DFT results

- Hf2Ti2NbN5 [R-3m]: DFT-r2SCAN atomic volume 10.6 A^3/atom
- YbNi2As2 [I4/mmm], ε_biax = +1% in the (100) plane: DFT-HSE06 density of states N(E) averaged over approximately EF ± 0.2 eV 0.354 states/eV per atom, total energy per atom referenced to zero strain 2.354 meV per atom, average in-plane stress (tensile positive) 2.198 GPa
- C3Si7 [Cm], ε_biax = +0.8% in the (001) plane: DFT-r2SCAN a-axis lattice constant 11.52 angstrom, cell length b 3.326 angstrom, unit cell dimension c 8.320 angstrom, mass per unit volume 2.810 g/cm^3, average distance from each atom to its closest neighbor 1.998 angstrom, shortest C–neighbor distance in the first coordination shell 1.883 angstrom
- fergusonite lutetium tantalate [C2/c], +1% equibiaxial strain in (001), other strain components zero: PET-OMat-S (machine-learned potential) total energy per atom referenced to zero strain 2.494 meV per atom, average in-plane stress (tensile positive) 3.251 GPa
- Nb5W2 [R-3m], in the unit cell of V5W2: OFR2 density of states N(E) averaged over approximately EF ± 0.2 eV 0.690 states/eV per atom
- Rh3NiGa2 [P-3m1], [1-100] axis strained uniaxially by -3%: DFT-r2SCAN a-axis lattice constant 4.126 angstrom, unit cell dimension c 5.204 angstrom, mass per unit volume 10.75 g/cm^3, average distance from each atom to its closest neighbor 2.504 angstrom, shortest Rh–neighbor distance in the first coordination shell 2.484 angstrom, longest Rh–neighbour distance in the first coordination sphere 3.049 angstrom
- Co3Ni [P63/mmc], uniaxial ε_[1-100] = -2.4%, ε⊥ = 0: DFT-r2SCAN density of states N(E) averaged over approximately EF ± 0.2 eV 0.536 states/eV per atom, spin polarization near the Fermi level -54.19 %, largest local magnetic moment (spin contribution) 1.828 Bohr magnetons
- CsY2TlTe4 [P-6m2], +2.4% equibiaxial strain in (0001), other strain components zero: DFT-PBEsol calculated smallest valence-to-conduction band gap at the same k-point 1.782 eV
- Ti5Te4 [I4/m]: DFT-r2SCAN atomic volume 21.7 A^3/atom; vs experiment: volume = 21.65 Å³/atom (diffraction)
- Hf2Si3C2Ge3 [R3m]: PET-MAD-S 1.6 (machine-learned potential) ΔEf 0.19 eV atom⁻¹
- MoReS4 [Pmmn]: rVV10 (remark: without LO-TO splitting) highest phonon wavenumber at q = 0 (without LO–TO splitting) 390 cm⁻¹
- TaPd7 [C2/m]: SevenNet-l3i5 (machine-learned potential) ΔEf -0.32 eV atom⁻¹
- Co3FeSe4S4 [C2/m]: rVV10 ΔEf -0.35 eV atom⁻¹
- ScAgCu2F8 [I-4], ε_biax = +3.6% in the (001) plane: DFT-r2SCAN atomic volume 12.4 A^3/atom
- HfZrV2O8 [P422]: DFT-PBEsol ΔEf -2.89 eV atom⁻¹
- TiMnV4Mo2 [Pmmn]: SevenNet-l3i5 (machine-learned potential) atomic volume 14.0 A^3/atom
- BeCd6Se7 [R3]: DD-r2SCANH calculated smallest valence-to-conduction band gap at the same k-point 1.953 eV
- Sr3MoO6 [C2/m]: DFT-PBEsol ΔEf -2.72 eV atom⁻¹
- kotulskite (palladium monotelluride) [P63/mmc]: r2SCAN-L atomic volume 22.1 A^3/atom; vs experiment: volume = 21.17 Å³/atom (diffraction)
- zinc-blende cadmium sulfide [F-43m]: DFT-r2SCAN hole effective mass (harmonic mean over directions) 0.349 m_e, polycrystalline shear modulus in the Voigt-Reuss-Hill approximation 17.18 GPa, Hill Young's modulus EH 47.09 GPa, Poisson's ratio (Hill) 0.370, polycrystalline longitudinal sound velocity 4.211 km s⁻¹, S-wave velocity of the polycrystalline material 1.911 km s⁻¹; vs experiment: CdS (P63mc): shear modulus = 15 GPa, Poisson's ratio = 0.364 (isotropic average of measured elastic constants), longitudinal speed of sound = 4.5 km/s (300 K); CdS (hexagonal, P63mc): Young's modulus = 42 GPa (293 K, polycrystal average from single-crystal data); CdS (hexagonal, class 6mm, P63mc): transverse speed of sound = 1800 m/s (piezoelectrically stiffened shear mode v4D); CdS (phase not stated): hole mass = 0.8 m_e (weighted average)
- Ti4C2SnPb [P2/m]: MS0 density of states N(E) averaged over approximately EF ± 0.2 eV 0.593 states/eV per atom
- NiRu6Al [P4/mmm]: DFT-r2SCAN elastic stiffness c33 400.4 GPa, elastic stiffness c44 155.3 GPa, Poisson's ratio (Hill) 0.311, polycrystalline longitudinal sound velocity 6.416 km s⁻¹, S-wave velocity of the polycrystalline material 3.358 km s⁻¹, Debye temperature from elastic constants 472.8 K
- bixbyite gallium oxide: revTPSS calculated bandgap energy 2.54 eV; vs experiment: Ga2O3 (C2/m): band gap = 4.9 eV (bulk)
- AgCuHgGeSe4 [Ama2], [100] axis strained uniaxially by -1.2%: DFT-r2SCAN longest Hg–neighbour distance in the first coordination sphere 2.718 angstrom, average Poisson strain 0.576 %
- NaAgMnTe2 [Cm]: DFT-HSE06 largest local magnetic moment (spin contribution) 4.464 Bohr magnetons
- MnIrPt6 [I4/mmm], +2.4% equibiaxial strain in (001), other strain components zero: DFT-HSE06 net magnetization 0.26 μB/atom
- ordered BaTe0.75S0.25 [Pm-3m]: PET-OMat-S (machine-learned potential) atomic volume 42.1 A^3/atom
- NbW3SSe7 [P3m1], pressure: 4.5 GPa: r2SCAN+D3(BJ) a-axis lattice constant 3.274 angstrom, unit cell dimension c 24.66 angstrom, mass per unit volume 8.915 g/cm^3, average distance from each atom to its closest neighbor 2.509 angstrom, shortest Nb–neighbor distance in the first coordination shell 2.549 angstrom, longest Nb–neighbour distance in the first coordination sphere 2.550 angstrom
- C6H6N2O4Se [Cc]: rVV10 lowest q = 0 optical phonon frequency ν_opt (minus sign if imaginary) 29.97 cm⁻¹
- Sc3IrZn2 [I4/mmm], I4/mmm ordered phase, 67% dissimilar pairs: PET-OMat-S (machine-learned potential) S-wave velocity of the polycrystalline material 2.494 km s⁻¹, Debye temperature from elastic constants 316.5 K
- Hf2CN4 [P-3m1], ε_biax = +2% in the (0001) plane: DFT (LDA) total energy per atom referenced to zero strain 8.792 meV per atom, average in-plane stress (tensile positive) 6.283 GPa
- Pt5Cu7 [Cmmm]: DFT-r2SCAN (remark: without LO-TO splitting) highest phonon wavenumber at q = 0 (without LO–TO splitting) 221 cm⁻¹